First-principles data

compound	symmetry	case	method	remark	result	measured
Y2RuZnC	P4/mmm, no. 123	+2% biaxial strain in the (100) plane	r²SCAN+rVV10+SOC	-	density of states within about 0.2 eV of the Fermi energy 0.275 states/eV per atom	-
BaMg2Ge2	I4/mmm	-	hybrid DFT (HSE06)	-	density of states within about 0.2 eV of the Fermi energy 0.172 states/eV per atom	-
La2Fe2O3S2	I4/mmm, no. 139	+2.4% uniaxial strain along [110]	v2-sregTM	-	density of states within about 0.2 eV of the Fermi energy 0.386 states/eV per atom; spin polarization near the Fermi level -24.69 %; maximum atom-resolved spin moment 3.402 Bohr magnetons	unstrained La2Fe2O3S2 (anti-Sr2MnO2Mn2Sb2 type, tetragonal, I4/mmm): ordered moment 3.3 μB (for Fe, 1.8 K, neutron powder diffraction)
Sc2FeAl4Si2	I4/mmm, no. 139	-	vdW-DF-cx	-	density of states within about 0.2 eV of the Fermi energy 0.457 states/eV per atom	-
Mg3TaAu4	P4/mmm, no. 123	-	OFR2	-	density of states within about 0.2 eV of the Fermi energy 0.379 states/eV per atom	-
TiIr7	Fm-3m	-	MS2	-	density of states within about 0.2 eV of the Fermi energy 0.710 states/eV per atom	-
LaGa6Al	P4/mmm, no. 123	+1% uniaxial strain along [110]	DFT-PBEsol	doubtful	density of states within about 0.2 eV of the Fermi energy 0.379 states/eV per atom; E(ε) − E(0) -0.313 meV per atom	-
Mg2Hf2Sc	I4/mmm	-	DFT (r2SCAN)	doubtful	density of states within about 0.2 eV of the Fermi energy 0.872 states/eV per atom	-
MoMg6	Fm-3m	-	DFT-PBEsol	-	density of states within about 0.2 eV of the Fermi energy 0.894 states/eV per atom; G_Hill 23.75 GPa; VRH Young's modulus 61.87 GPa; stiffness matrix element C11 71.29 GPa; stiffness matrix element C12 42.73 GPa; stiffness matrix element C44 33.39 GPa	-
NbTa2VC3	R3m, no. 160	-	DFT (r2SCAN)	-	density of states within about 0.2 eV of the Fermi energy 0.411 states/eV per atom	-
Pd2CuIn	P4/mmm, no. 123	-	r²SCAN+SOC	-	density of states within about 0.2 eV of the Fermi energy 0.208 states/eV per atom; Fermi velocity averaged over the Fermi surface 6.257 10⁵ m/s	-
PtSnMoS6	P3m1, no. 156	-	r²SCAN+rVV10	-	density of states within about 0.2 eV of the Fermi energy 0.172 states/eV per atom	-
Hf3RuRh2	P4/mmm, no. 123	-	MGGAC	-	density of states within about 0.2 eV of the Fermi energy 0.720 states/eV per atom	-
Mn4Fe2GeSi	P-4m2, no. 115	-	DFT (LDA)	doubtful	density of states within about 0.2 eV of the Fermi energy 0.492 states/eV per atom; spin polarization near the Fermi level 55.56 %; maximum atom-resolved spin moment 2.230 Bohr magnetons	-
Mg2Sc2Li	I4/mmm, no. 139	+3% biaxial strain in the (100) plane, other dimensions held	WC	-	density of states within about 0.2 eV of the Fermi energy 1.115 states/eV per atom	-
RuPt	P4/mmm	-	DFT (LDA)	-	density of states within about 0.2 eV of the Fermi energy 1.296 states/eV per atom; Fermi velocity averaged over the Fermi surface 4.986 10⁵ m/s	-
Pd4Ni	I4/mmm, no. 139	-	HISS	-	density of states within about 0.2 eV of the Fermi energy 0.372 states/eV per atom; spin polarization near the Fermi level -55.09 %; maximum atom-resolved spin moment 1.452 Bohr magnetons	-
CrFe2Co	I-4m2, no. 119	on the lattice of CrFe2Rh	DFT-PBEsol	doubtful	density of states within about 0.2 eV of the Fermi energy 1.082 states/eV per atom; Fermi velocity averaged over the Fermi surface 2.538 10⁵ m/s; spin polarization near the Fermi level -59.76 %; maximum atom-resolved spin moment 2.287 Bohr magnetons	-
Sc3Au2Al2Zn2	Cm, no. 8	-	vdW-DF3-opt2	-	density of states within about 0.2 eV of the Fermi energy 0.637 states/eV per atom	-
CoPt2Cu3	Pmmm	-	LDA (VWN)	-	density of states within about 0.2 eV of the Fermi energy 0.746 states/eV per atom; spin polarization near the Fermi level -45.71 %; maximum atom-resolved spin moment 1.810 Bohr magnetons	-
Ni3Fe3Cu2	Cmmm, no. 65	-	TM	-	density of states within about 0.2 eV of the Fermi energy 0.700 states/eV per atom; spin polarization near the Fermi level -55.21 %; maximum atom-resolved spin moment 2.833 Bohr magnetons	-
Sr3Zn	P4/mmm	+2% biaxial strain in the (001) plane	DFT (r2SCAN)	-	density of states within about 0.2 eV of the Fermi energy 0.967 states/eV per atom; Fermi velocity averaged over the Fermi surface 3.461 10⁵ m/s; E(ε) − E(0) 2.679 meV per atom; average in-plane stress (tensile positive) 0.546 GPa	-
Nb4ZrC4	I4/m, no. 87	-	N12	-	density of states within about 0.2 eV of the Fermi energy 0.454 states/eV per atom	-
GaAs	P2/m	-	DFT (r2SCAN)	-	density of states within about 0.2 eV of the Fermi energy 0.436 states/eV per atom; Fermi velocity averaged over the Fermi surface 12.58 10⁵ m/s	-